Calculations on Co₃GaAl₂In in C2/m, #12 with LDA yield a density of states within about 0.2 eV of the Fermi level of 0.662 states/eV per atom, a spin polarisation near the Fermi level of -8.52 % and a largest spin moment on one atom of 0.193 μB.

Calculations on HfZrSe₁₀ in Amm2, #38 (-3.6% biaxial strain in the (001) plane, other dimensions held) with r2SCAN+D3(BJ) yield a mean distance to the nearest neighbour of 2.527 Å, a shortest distance from Hf to its first shell of neighbours of 2.685 Å and a longest distance from Hf to its first shell of neighbours of 2.713 Å.

With r²SCAN, we obtain for Co2NiPtAl4 in Pmm2 (remark: doubtful) a volume of 12.4 Å³/atom.

With mBEEF, we obtain for AgCu in P4/mmm, #123 a density of states within about 0.2 eV of the Fermi level of 0.286 states/eV per atom and a mean Fermi velocity of 10.48 10⁵ m/s.

With EV93, we obtain for FeN₃O₃Br in P6₃mc, #186 (remark: doubtful) a hole mass (harmonic mean over directions) of 5.112 m_e.

Calculations on Y₂ScZn₆Al₆ in Fmmm, #69 with GGA-PBEsol yield an elastic Debye temperature of 424.1 K.

Calculations on RhNiCu5 in Cm with PET-OMat-S (machine-learned potential) yield an energy of formation of 0.04 eV/atom.

With GGA-PBEsol, we obtain for Ga₆IrTeSe in P-62m, #189 an energy relative to the P-62c order of 0.121 meV/atom.

With GGA-PBEsol, we obtain for Hf₅In₂Sn in I4/mmm, #139 an energy of formation of -0.29 eV/atom.

Calculations on CdH₂F₄ in Fddd, #70 with HSE yield an energy of formation of -1.95 eV/atom.

With SG4, we obtain for MgPb₄SSe₄ in I4/m, #87 an energy of formation of -0.63 eV/atom.

With GGA-PBEsol, we obtain for C2H8Cl2N4Se2Zn in P-1 a calculated smallest direct gap of 3.406 eV.

With TM, we obtain for Hf₄ZrTi₃O₄ in Cm, #8 (+1.6% biaxial strain in the (010) plane) a density of states within about 0.4 eV of the Fermi level of 0.355 states/eV per atom.

Calculations on Y₃Ru₂In in P4/mmm, #123 with PET-OMat-S (machine-learned potential) yield an energy of formation of -0.42 eV/atom.

With LDA, we obtain for B2 CuSc in Pm-3m a density of states within about 0.2 eV of the Fermi level of 0.666 states/eV per atom and a mean Fermi velocity of 4.872 10⁵ m/s.

Calculations on C40 VSi₂ (+2% uniaxial strain along [0001]) with GGA-PBEsol yield a density of states within about 0.2 eV of the Fermi level of 0.621 states/eV per atom, an energy relative to the unstrained cell of 6.672 meV/atom and a uniaxial stress, positive in tension of 8.158 GPa.

Calculations on SrGeBr₆ in Fm-3m, #225 with r²SCAN yield a Poisson's ratio (Hill average) of 0.359.

With HSE12, we obtain for ZrV₂SeS₅ in Cm, #8 a net moment of 0.22 μB/atom.

Calculations on SrRu₂S₆ in P-31m, #162 with r2SCANh yield a calculated band gap of 0.45 eV.

With HSE, we obtain for 2H-BaNiO₃ a volume of 13.2 Å³/atom. Measurements on it find a volume of 13.20 Å³/atom (diffraction).

Calculations on GdPt3Ge in P4mm with PET-OMat-S (machine-learned potential) yield a volume of 19.0 Å³/atom.

With r²SCAN, we obtain for MgScGa₆ in P4/mmm, #123 a volume of 17.3 Å³/atom.

Calculations on In₄PSb₃ in I-42m, #121 with PET-OMAD-S (machine-learned potential) (remark: without LO-TO splitting) yield a top optical phonon of 294 cm-1.

Calculations on FeZnPb₂O₆ in R3, #146 (+3% uniaxial strain along [0001], other dimensions held) with vdW-DF-cx yield a density of states within about 0.2 eV of the Fermi level of 0.282 states/eV per atom, a spin polarisation near the Fermi level of -8.12 % and a largest spin moment on one atom of 3.660 μB.

Calculations on Zn₂Si₂PSb₂As in C2, #5 (+4.5% biaxial strain in the (001) plane) with GGA-PBEsol yield a volume of 24.7 Å³/atom.

With PET-MAD-S 1.6 (machine-learned potential), we obtain for HfZn₃AlGa₂ in P1, #1 a shear modulus (Hill average) of 47.93 GPa, a Young's modulus (Hill average) of 121.1 GPa, a highest zone-centre vibration of the computed cell of 336.2 cm⁻¹, an energy relative to the C2/m order with 67% unlike pairs of 2.519 meV/atom, a Poisson's ratio (Hill average) of 0.263 and a longitudinal speed of sound in a polycrystal of 4.548 km/s.

Calculations on CuHg₂AlSe₄ in I-42m, #121 with evGW0@r2SCAN yield a calculated band gap of 0.45 eV.

Calculations on Hf₂CoIn in P4/mmm, #123 (spins ferromagnetic) with GGA-PBEsol yield a lattice constant a of 3.015 Å, a lattice constant c of 7.945 Å, a density of 12.21 g/cm³ and a mean distance to the nearest neighbour of 2.771 Å.

With HSE, we obtain for ZnTiGeO5 in C2/c a mean distance from the Zn site to its 7 nearest neighbours of 2.333 Å.

Calculations on Ba₂SiO₂S₂ in P2₁/m, #11 with MACE-MPA-0 (machine-learned potential) yield a shear modulus (Hill average) of 18.62 GPa, a Young's modulus (Hill average) of 47.72 GPa, a Poisson's ratio (Hill average) of 0.281, a longitudinal speed of sound in a polycrystal of 3.857 km/s, a transverse speed of sound in a polycrystal of 2.127 km/s and an elastic Debye temperature of 248.2 K.

Calculations on PbHg2Se2Te in Immm with r²SCAN yield an energy of formation of -0.24 eV/atom.

With r²SCAN, we obtain for InGaPAs in Pmn21 a volume of 24.2 Å³/atom.